Simulation summary

RPBE run on LiAsO3 [R-3c] finished: CBM effective mass = 0.44 m_e
PBE run on Co6LiP4 [No. 187] finished: average volume per atom = 11 Å3/atom
LDA run on chromic anhydride (CrO3) [No. 40], ε_[001] = +0.75%, uniaxial finished: strain energy = 0.023 meV/atom, uniaxial stress σ (positive in tension) = 0.078 GPa
MACE-MPA-0 (machine-learned potential) run on InAl5PAs5 [Cm] finished: frequency of the lowest Γ-point optical mode (negative values denote imaginary frequencies) = 60.55 cm^-1
r2SCAN run on Sn2SrSb2 [No. 164], lattice fixed to that of SrZn2Sb2 finished: density of states N(E) averaged over approximately E_F ± 0.2 eV = 0.339 states/eV per atom
PBE run on spinel dimagnesium silicate, [001]–[110] shear strain: +5.4% finished: CBM effective mass = 0.38 m_e
GW (G0W0@PBEsol) run on cubic caesium lead bromide, ε_[110] = +2.4%, uniaxial finished: calculated energy band gap = 2.7 eV
PBEsol run on copper(I) gallium oxide (CuGaO2) [No. 160], ε_[1-100] = +1%, uniaxial finished: average volume per atom = 12 Å3/atom [measured: unstrained CuGaO2 (R-3m): volume 11.32 Å³/atom (diffraction)]
PBE run on L21 AlFe2Nb finished: isotropic Poisson ratio (VRH) = 0.249, aggregate compressional wave velocity V_P = 7.164 km/s, polycrystalline transverse sound velocity = 4.141 km/s, Debye temperature from elastic constants = 583.6 K
GFN1-xTB (tight binding) run on Mo4S7Se [P3m1], at 3 GPa (remark: doubtful: it relaxed to a cell whose proportions differ from the given one's by over 8%) finished: CBM effective mass = 0.84 m_e
PW91 run on vacancy-ordered double perovskite caesium hexachloroplumbate(IV) [No. 225] finished: calculated E_g^dir = 1.418 eV
LDA run on PtNiF6 [No. 148], (0001) in-plane biaxial strain of +1.5% (remark: doubtful) finished: hole effective mass (harmonic mean over directions) = 4.643 m_e
WC run on CuAuI2 [No. 160], under 1.5 GPa (remark: doubtful: the gap is so narrow that the bands may be crossed or inverted) finished: calculated energy band gap = 0.0 eV
HSE06@PBE run on HfGe4SiN8 [R3m], -1.6% biaxial strain in the (10-10) plane finished: calculated E_g^dir = 3.254 eV
PBEsol+D3(BJ) run on AlGa2InS6 [No. 146] finished: CBM effective mass = 0.11 m_e
PET-OMat-S (machine-learned potential) run on AlGa5N6 [No. 157] finished: average volume per atom = 12 Å3/atom
LAK run on AlGaN2 [No. 160] finished: calculated energy band gap = 3.5 eV
PET-MAD-S 1.6 (machine-learned potential) run on Sn4Cu3Au [No. 12] finished: frequency of the lowest Γ-point optical mode (negative values denote imaginary frequencies) = 47.91 cm^-1
PBE run on InGa2AlSe6 [R3] finished: E_f = -0.5 eV per atom
SevenNet-l3i5+D3(BJ) (machine-learned potential) run on CaNa2H2Cl2 [No. 123] finished: frequency of the lowest Γ-point optical mode (negative values denote imaginary frequencies) = -400.9 cm^-1
PBE run on orthorhombic ZnSiN2 [Pna21], -1% biaxial strain in the (010) plane finished: strain energy = 2.675 meV/atom, average in-plane stress (σ_xx + σ_yy)/2 (tensile > 0) = -3.954 GPa
revPBE run on SnGe4S5 [R3m] finished: average volume per atom = 23 Å3/atom
r2SCAN run on ReVS2Te2 [No. 187] finished: density of states N(E) averaged over approximately E_F ± 0.2 eV = 0.550 states/eV per atom
PET-MAD-S 1.6 (machine-learned potential) run on MoWN2 [No. 156], (10-10) in-plane biaxial strain of +2% finished: strain energy = 13.67 meV/atom, average in-plane stress (σ_xx + σ_yy)/2 (tensile > 0) = 9.466 GPa